Calculated properties

In the lab, DyVO4 (I41/amd) shows a C66 of 15 GPa. rev-vdW-DF2 gives DyVO4 [I41/amd] a c33 of 312 GPa, a c44 of 46.3 GPa and a c66 of 17.2 GPa.
LAK gives Ca4GdO(BO3)3 [Cm] a c33 of 170 GPa, a c44 of 31.4 GPa and a c66 of 54.8 GPa.
vdW-DF-cx gives LaPdBi [F-43m] a c33 of 140 GPa, a c44 of 30.2 GPa and a c66 of 30.2 GPa.
PBE0 gives hcp technetium [P63/mmc] a c33 of 659 GPa, a c44 of 93.1 GPa and a c66 of 161 GPa.
r²SCAN predicts that dhcp lanthanum metal [P63/mmc] has a c33 of 45.8 GPa, a c44 of 11.0 GPa and a c66 of 11.0 GPa.
In experiments on Cu3Au (Pm-3m), the C44 is 66.3 GPa (fcc, single crystal, ordered). r²SCAN predicts that L12 Cu3Au [Pm-3m] has a c33 of 201 GPa, a c44 of 74.0 GPa and a c66 of 74.0 GPa.
rVV10 predicts that ReB4 [P63/mmc] has a c33 of 986 GPa, a c44 of 164 GPa and a c66 of 223 GPa.
vdW-DF2 predicts that rock-salt MgS [Fm-3m] has a c33 of 119 GPa, a c44 of 56.1 GPa and a c66 of 56.1 GPa.
When InSb (F-43m) is measured, the C44 is 30.2 GPa (cubic ZnS structure). BLYP predicts that indium monoantimonide has a c33 of 45.7 GPa, a c44 of 23.3 GPa and a c66 of 23.3 GPa.
When ZnO (P63mc) is measured, the C33 is 218 GPa (zincite, single crystal, 298 K), the C44 is 42.5 GPa (at room temperature, on a single crystal) and the C66 is 44.3 GPa (hexagonal, class 6mm). r2SCAN0 gives zinc monoxide a c33 of 231 GPa, a c44 of 43.3 GPa and a c66 of 45.3 GPa.
MS2 predicts that α-PbAlO(BO3) has a c33 of 148 GPa, a c44 of 90.7 GPa and a c66 of 60.9 GPa.
revPBE+D3 gives Ti2AlC MAX phase [P63/mmc] a c33 of 310 GPa, a c44 of 131 GPa and a c66 of 133 GPa.
BLYP predicts that spherocobaltite (cobaltous carbonate) has a c33 of 136 GPa, a c44 of 38.6 GPa and a c66 of 51.9 GPa.
When BN (F-43m) is measured, the C44 is 480 GPa. BLYP predicts that BN [F-43m] has a c33 of 769 GPa, a c44 of 423 GPa and a c66 of 423 GPa.
AM05 predicts that chalcopyrite ZnSnP2 [I-42d] has a c33 of 110 GPa, a c44 of 54.1 GPa and a c66 of 53.9 GPa.
vdW-DF3-opt2 predicts that tetragonal zircon bismuth vanadium tetraoxide has a c33 of 270 GPa, a c44 of 35.1 GPa and a c66 of 8.7 GPa.
PBE predicts that hexagonal Cs2W3O9(TeO3) [P63] has a c33 of 36.8 GPa, a c44 of 12.3 GPa and a c66 of 39.0 GPa.
In experiments on Cr2O3 (R-3c), the C33 is 362 GPa (eskolaite, 298 K) and the C44 is 159 GPa (eskolaite, 298 K). SCAN gives Cr2O3 [R-3c] a c33 of 372 GPa, a c44 of 161 GPa and a c66 of 114 GPa.
r2SCAN+D4 predicts that half-Heusler titanium cobalt antimonide [F-43m] has a c33 of 295 GPa, a c44 of 77.0 GPa and a c66 of 77.0 GPa.
In the lab, Bi12SiO20 (I23) shows a C44 of 25 GPa (295 K, piezoelectric resonance). PBE0 predicts that Bi12SiO20 [I23] has a c33 of 121 GPa, a c44 of 17.2 GPa and a c66 of 17.2 GPa.
In experiments on KTaO3 (Pm-3m), the C44 is 109 GPa (cubic, single crystal, 298 K). r2SCAN+rVV10 gives perovskite potassium metatantalate a c33 of 474 GPa, a c44 of 108 GPa and a c66 of 108 GPa.
When Zn (P63/mmc) is measured, the C33 is 63.5 GPa (hexagonal, single crystal, 298 K), the C44 is 38.79 GPa (hcp, single crystal, 295 K, adiabatic) and the C66 is 67 GPa (hcp, single crystal). RPBE predicts that hcp zinc metal has a c33 of 47.1 GPa, a c44 of 28.1 GPa and a c66 of 56.8 GPa.
Experimentally, Dy (P63/mmc) has a C33 of 78.6 GPa (hexagonal, single crystal, 298 K), a C44 of 24.3 GPa (hcp, single crystal, 298 K) and a C66 of 26.4 GPa (hexagonal, single crystal, 4.2 K). LDA predicts that α-dysprosium has a c33 of 92.3 GPa, a c44 of 23.0 GPa and a c66 of 28.4 GPa.
r2SCAN0 predicts that rock-salt barium monosulfide has a c33 of 102 GPa, a c44 of 19.8 GPa and a c66 of 19.8 GPa.
revPBE+D3 gives rock-salt yttrium monoantimonide [Fm-3m] a c33 of 175 GPa, a c44 of 22.8 GPa and a c66 of 22.8 GPa.
Experimentally, HgTe (F-43m) has a C44 of 21.1 GPa (single crystal). SCAN predicts that cubic mercury(II) telluride [F-43m] has a c33 of 52.1 GPa, a c44 of 21.6 GPa and a c66 of 21.6 GPa.
PBE+D3 gives monoclinic neodymium(III) phosphate [P21/c] a c33 of 189 GPa, a c44 of 54.6 GPa and a c66 of 51.3 GPa.
PBEsol predicts that hexagonal lutetium manganite [P63cm] has a c33 of 359 GPa, a c44 of 96.2 GPa and a c66 of 56.3 GPa.
r2SCAN0 predicts that half-Heusler titanium nickel stannide has a c33 of 268 GPa, a c44 of 80.8 GPa and a c66 of 80.8 GPa.
r2SCANh gives hexagonal hafnium diboride a c33 of 471 GPa, a c44 of 277 GPa and a c66 of 287 GPa.
PBEsol predicts that hafnium tin carbide MAX phase has a c33 of 257 GPa, a c44 of 105 GPa and a c66 of 97.2 GPa.
rev-vdW-DF2 predicts that neighborite (sodium magnesium trifluoride) has a c33 of 119 GPa, a c44 of 39.1 GPa and a c66 of 44.3 GPa.